Simulation summary

compound, space group, method, result, expt.
wurtzite GaN, P63mc, HSE, calculated smallest valence-to-conduction band separation at the same k-point 3.21 eV; calculated band gap with SOC 3.20 eV; mass per unit volume 6.11 g cm⁻³; energy relative to the most stable decomposition products -554 meV per atom, "band gap 3.39 eV (2H, direct), band gap 3.4 eV (wurtzite, optical), density 6.095 g/cm³ (wurtzite, 300 K)"
B1 magnesium telluride, -, HSE, calculated band gap 1.1 eV, MgTe (phase not stated): band gap 3.49 eV